Crystal	Symmetry	System	measured	Theory	Calculated Eg [eV]
Lu2 S3	R-3m	in the Sc2S3 lattice	unstrained Lu2 S3 (R-3c): band gap = 3.2 eV	HSE06+D3	2.6
rutile MoO2	P42/mnm	-	-	HSE12	0.0
Hg1 Pb3 S3 Se1	Pmmm	-	-	HSE03	0.0
KScS2	P63/mmc	-	-	LDA	1.5
Au1 Cu3 Dy1 In1	R3m	-	-	HSE06	0.0
Mg1 Pb2 Se1 Te2	Immm	-	-	HSEsol	1.1
hexagonal LiO	P63/mmc	-3% biaxial strain parallel to (10-10)	unstrained LiO (P63/mmc): optical gap = 3.0 eV (powder, 295 K, UV/Vis diffuse reflectance)	GW (G₀W₀@HSE06)	6.9
Ba2SbBr	R-3m	-	-	AM05	1.0
Ba1 Ca2 Cd1 Sn1 Zn2	R3m	-	-	LAK	0.0
L10 NiFe	P4/mmm	+2.25% [110] uniaxial strain	-	vdW-DF2	0.0
SrNiSeO6	P312	-	-	PBEsol	1.1
Br4 In1 Na2 Tl1	P2/m	ordered P2/m structure with 62% unlike-atom pairs	-	PBEsol	1.2
C4H21NO6	P21/m	P = 2 GPa	-	HSE06+D3(BJ)	6.4
F2 Pt1 S1 Se5	P1	in the NiSe5SF2 lattice	-	GW (G₀W₀@r2SCAN)	2.1
Al2 Co1 Cu1 Ni1	P3m1	P = 12 GPa	-	HLE17	0.0
C4 Si1 Ta2 W1	P3m1	(0001) plane strained biaxially by +2.25%, remaining dimensions unchanged	-	HSE06	0.0